DFT results

ZrTaCN (#123) | GGA-PBE | volume 11.7 Å³ per atom
SnIn (#123) | GGA-PBEsol | volume 25.8 Å³ per atom
RbScTi₂O₆ (#121), pressure: 10 GPa | AM05 | computed smallest direct gap 2.058 eV
InAlAsBi (Pm) | GGA-PBE (remark: without LO-TO splitting) | top optical phonon 303 cm⁻¹
WReSe₄ (#187), pressure: 2 GPa | PBE+D3(BJ) | lattice constant a 3.237 Å | lattice constant c 12.49 Å | density 10.05 g/cm³ | mean distance to the nearest neighbour 2.525 Å | shortest distance from Re to its first shell of neighbours 2.522 Å | longest distance from Re to its first shell of neighbours 2.522 Å
KH₃F₄ (#167) | LDA (remark: doubtful: it relaxed to a cell whose proportions differ from the given one's by over 8%) | computed smallest direct gap 7.477 eV
Bi2Se2Te, sheet, -0.8% biaxial strain in its plane | r²SCAN | computed band gap 1.60 eV
SnWO5 (Amm2) | r²SCAN | volume 13.9 Å³ per atom
BiCl₃ (#12) | PBE+D3(BJ) | lowest optical phonon at the zone centre (negative if imaginary) 29.11 cm⁻¹ | mean electronic relative permittivity 3.915 | long-wavelength refractive index (mean over directions) 1.978
WMoSe4 (P-6m2), +1.5% biaxial strain in the (0001) plane | GFN1-xTB (tight binding) | computed band gap 0.85 eV [experiment: Mo0.5W0.5Se2 (monolayer, P63/mmc): optical gap 1.57 eV (monolayer, 300 K, photoluminescence)]
Na₂Ti₃Cl₈ (#160) | GGA-PBEsol | energy of formation -1.64 eV per atom
GaScO₃ (#160) | MACE-MPA-0 (machine-learned potential) | lowest optical phonon at the zone centre (negative if imaginary) 60.67 cm⁻¹